Simulation summary

When 1:2 ordered perovskite barium zinc tantalate (10-11) (outermost layer a half-occupied layer of ZnO2, subsurface BaO) is calculated with r²SCAN, the surface formation energy is 1.19 J m⁻².
We ran r²SCAN with HSE06 band edges on F_i in Mg2(SeO3)F2 in #62 and found that its (0/−) acceptor level above the valence band is 2.50 eV and its (0/−) acceptor level below the conduction band is 4.30 eV.
When K2HgCl4·H2O (1 0 1) in #55 (outermost layer K, subsurface KH, from the bulk band edges) is calculated with r²SCAN, the conduction band minimum below the vacuum level is 3.30 eV.
When Sn_Sb in GST124 in #160 (site 3a at 0 0 0.48) is calculated with DD-RSH-CAM, the (0/−) acceptor level above the valence band is 0.00 eV and the (0/−) acceptor level below the conduction band is 0.33 eV.
When antimony selenide (1 0 -1) in #11 (outermost layer Se, subsurface SbSe2, from the bulk band edges) is calculated with r²SCAN+rVV10, the ionization energy is 4.76 eV. When Sb2Se3 (orthorhombic, Pbnm setting, Pnma) is measured, the ionisation energy is 5.13 eV ((100) face, XPS valence band edge and secondary electron cut-off).
We ran HSE06 on Zr on Hf's site next to interstitial Cu in monoclinic HfO2 in P21/c and found that its metastable (+/0) donor level above the valence band is 4.87 eV, its metastable (+/0) donor level below the conduction band is 0.82 eV, its metastable (0/−) acceptor level above the valence band is 4.65 eV and its metastable (0/−) acceptor level below the conduction band is 1.03 eV.
When the (01-12) surface of Ba4TiRu3O12 in R-3m (ending in BaO2 over O, from the bulk band edges) is calculated with HSE06, the conduction band minimum below the vacuum level is 3.71 eV.
When MgSn2O3 (0 0 1) in #62 (outermost layer Sn, subsurface O, from the bulk band edges) is calculated with r²SCAN, the ionization energy is 4.63 eV.
We ran r²SCAN on the (110) surface of La15GdO24 in C2 (ending in La3O4 over LaO2, from the bulk band edges) and found that its ionization energy is 4.43 eV.
When Gd2GeAt2 in #164 is calculated with r²SCAN+rVV10, the calculated density is 7.72 g/cm3 and the heat of formation with spin-orbit effects included is -1.156 eV atom⁻¹.
We ran PBE0 on the Li_Ga-Be_Ga associate in beta-gallium oxide and found that its (0/−) acceptor level above the valence band is 1.63 eV, its (−/2−) double acceptor level above the valence band is 2.27 eV and its (2−/3−) triple acceptor level above the valence band is 2.69 eV.
When BaF4 (0 1 1) in #11 (outermost layer a half-occupied layer of F, subsurface a half-occupied layer of F and F) is calculated with r²SCAN, the filled surface-state level above Ev is 0.69 eV and the mean tensile surface stress (τ11 + τ22)/2 is 1.5 N/m.